DFT results

hexagonal ZrO [P-62m] by r²SCAN → ρ_calc 6.918 g/cc, mean nearest-neighbor separation 2.184 angstrom, a-axis lattice constant 5.284 angstrom, c lattice constant 3.193 angstrom, average distance from the Zr site to its first coordination shell 2.240 angstrom
La₃Zn₂Si [P4/mmm] by r²SCAN → ΔE_f -0.40 eV per atom
AuAg₃In₂ [Pm] by GGA-PBEsol → longitudinal sound velocity v_l (polycrystalline) 3.418 km/s, transverse elastic wave velocity in the polycrystal 1.521 km/s, Debye temperature derived from elastic moduli 193.3 K
La₂O [P4/mmm] by WC → mean atomic volume 22.2 Å³ per atom
InGaAl2P4 [Cm] by r²SCAN → low-frequency dielectric constant 10.7
Al5C3N [P63mc], +1.5% biaxial strain in the (10-10) plane by GGA-PBEsol (remark: without LO-TO splitting) → top zone-centre optical mode 831 cm^-1; vs lab value: unstrained Al5C3N (P63mc): highest zone-centre phonon = 855 cm⁻¹ (powder, Raman backscattering)
magnesium germanium nitride (MgGeN₂) [I-42d], under an applied pressure of 9 GPa by GGA-PBEsol → theoretical direct band gap 2.925 eV; vs lab value: MgGeN2 (Pna21): band gap = 4.28 eV (film, optical transmittance)
W5Cr [P4/mmm] by HSE → lowest zone-centre optic mode frequency (negative when imaginary) 91.75 cm^-1
Mg₄CdZnO₆ [Pm] by PBEsol0 → transverse elastic wave velocity in the polycrystal 2.997 km/s, Debye temperature derived from elastic moduli 407.9 K
Sr₃Se₂Te [P-3m1] by r²SCAN → hole effective mass m_h* harmonically averaged over directions 0.504 m_0
BaSrW2O8 [I-4] by GGA-PBEsol (remark: doubtful) → m_e* 1.87 m_0
In₂SnGeTe₆ [P31m] by r²SCAN+D3(BJ) → ΔE_f -0.26 eV per atom
FeB-type titanium monosilicide [Pnma], +0.8% biaxial strain parallel to (100) by GGA-PBEsol → lowest zone-centre optic mode frequency (negative when imaginary) 168.9 cm^-1
Au₂SbAsS₄ [P1], -1% biaxial strain parallel to (010) by GGA-PBEsol (remark: doubtful) → low-frequency dielectric constant 21.0
ZnAlB₄ [P6/mmm] by RPA@r²SCAN → ΔE_f 0.06 eV per atom
MgPdZn₂ [P4/mmm] by HSE (remark: without LO-TO splitting) → top zone-centre optical mode 286 cm^-1
K2Tl3InBr6 [C2], +1.5% biaxial strain in the (001) plane by GGA-PBEsol (remark: without LO-TO splitting) → top zone-centre optical mode 120 cm^-1
LiCdP [R-3m] by GGA-PBEsol → m_e* 0.11 m_0
AgCu₃Ga₂ [P3m1] by HSE → density of states within about 0.2 eV of the Fermi energy 0.235 states/eV per atom
Cd₂GaPN₄ [Pmn2₁] by GGA-PBEsol → transverse elastic wave velocity in the polycrystal 3.338 km/s, Debye temperature derived from elastic moduli 482.6 K
NiAs-type BaO [P63/mmc] by PET-OMAD-S (machine-learned potential) → Hill shear modulus 28.13 GPa, Young's modulus (Voigt–Reuss–Hill average) 74.57 GPa, elastic constant C11 108.8 GPa, elastic constant C12 68.07 GPa, elastic constant C13 30.83 GPa, elastic constant C33 165.1 GPa; vs lab value: BaO (rock salt, Fm-3m): shear modulus = 35.37 GPa (298 K, adiabatic, Hill average of single-crystal constants, ultrasonic pulse)
RuPt2Al4 [R-3m], -2% uniaxial strain along [0001] by v2-sregTM → density of states within about 0.2 eV of the Fermi energy 0.277 states/eV per atom
Ba₂SH₂ [I4/mmm] by PET-OMat-S+D3(BJ) (machine-learned potential) → mean atomic volume 22.5 Å³ per atom
Ra2LaRuO6 [Fm-3m] by GGA-PBEsol (remark: not the ground state) → lowest zone-centre optic mode frequency (negative when imaginary) 30.23 cm^-1